First-principles data

CaAuBiSe3 (space group P21/m), (100) surface, 15.1 Å film | DFT (PBEsol) | surface formation energy: 0.5 J m⁻²
TaNi3 (space group R-3m) | r²SCAN+rVV10 | mean atomic volume: 12 Å^3/atom; vs observed: TaNi3 (Pmmn): volume = 12.34 Å³/atom (diffraction)
tetragonal perovskite CsSrCl3 (100) surface, 15.5 Å thick | r²SCAN+D3(BJ) | IP: 7.1 eV
Cu2InBi2Se2O4 (space group I4/mmm, tetragonal), Ge_In, 1 out of 4 | rVV10 | DOS within ~0.4 eV of E_F: 0.252 states/eV per atom
MoPtNi2 (space group Pnma, orthorhombic), Al_Pt, 1 out of 8 | PET-OMat-S (machine-learned potential) | ΔE_sub: 0.2 eV
NiC2N2S2 (space group C2/m), neutral N vacancy, 42-atom cell, from the pure elements | vdW-DF (remark: doubtful: it includes the strain energy of another functional's geometry) | formation energy: 1.9 eV
Hf4RhPd3 (space group Pm, monoclinic), Ni_Pd (site 2 of 3), 1 out of 12 | r2SCAN meta-GGA | DOS within ~0.4 eV of E_F: 0.711 states/eV per atom
Sc3Co2Si4 (space group C2/m), (010) surface, 7.8 Å film | r2SCAN meta-GGA | WF: 4.3 eV